formula, space group, lab value, functional, result
LaOs2Si2, No. 139, a = 4.199 Å, DFT (PBEsol), mass per unit volume 10.92 g cm⁻³; mean nearest-neighbour distance 2.566 Å; unit-cell parameter a 4.196 Å; c 9.942 Å; average Os-site bond length (4 nearest neighbors) 2.395 Å
CsCl-type MgAg, -, "density 6.013 g/cm³ (beta', single crystal, 350 K), a = 3.31 Å (CsCl type, 298 K)", DFT (PBEsol), mass per unit volume 6.207 g cm⁻³; mean nearest-neighbour distance 2.843 Å; unit-cell parameter a 3.282 Å; average Mg-site bond length (8 nearest neighbors) 2.843 Å